Crystal	Symmetry	Case	Method	Result	lab value
red lead (Pb3O4)	-	single point on the r2SCAN geometry	G0W0 from r2SCAN	calculated direct band gap 2.63 eV	-
TlHgCl3	Pnma	-	vdW-DF3-opt2	unit-cell edge length a 8.992 Å; lattice parameter b 4.296 Å; length of lattice vector c 14.080 Å	a = 9.16, b = 4.355, c = 14.04 Å (powder X-ray diffraction, on the paper's own axes)